Simulation summary

Task: estimate the r²SCAN+rVV10 result for trigonal Nb3SeI4Cl3 [P3m1].
Answer: calculated direct gap Eg^dir 0.97 eV and calculated energy gap including spin-orbit interaction 0.93 eV

Q: What does r²SCAN give for rhombohedral LaRhSi2 [R-3m]?
A: The small-sphere absorption in water over the 400–700 nm range is 17 μm²/μm³ and the small-sphere absorption in water over the 700–1350 nm range is 8.6 μm²/μm³.

Task: estimate the r²SCAN result for orthorhombic Sc5HfGa6 [Immm].
Answer: electric field gradient Vzz at Hf -0.82 ×10²¹ V/m², EFG asymmetry parameter η at the Hf site 0.56, Hf quadrupolar coupling constant CQ (absolute value) 66.6 MHz and frequency of the uppermost Hf NQR line 13.8 MHz

Q: What does r²SCAN+U give for Sc2RhPuO8 [Cmmm]?
A: The formation energy per atom is -2.7 eV atom⁻¹.

Task: estimate the HSE result for rhombohedral TlY3O6 [R-3].
Answer: calculated direct gap Eg^dir 3.77 eV, calculated energy gap including spin-orbit interaction 3.67 eV and calculated SOC-corrected minimum direct gap 3.76 eV

Q: What does r²SCAN+rVV10 give for rhombohedral Pd3VTe4 [R3m]?
A: The wavelength at the reflectance minimum is 500 nm and the reflectance at the dip is 39 %.

Task: estimate the r²SCAN result for tetragonal TaPd3Zn2 [P4/mmm].
Answer: Zn quadrupolar coupling constant CQ (absolute value) 2.00 MHz and frequency of the uppermost Zn NQR line 0.600 MHz

Task: estimate the r²SCAN result for tetragonal Mn2AlB2 [P4/mbm].
Answer: V/N 9 Å3/atom
Experiment gives Mn2AlB2 (Cmmm) a volume of 9.35 Å³/atom (diffraction).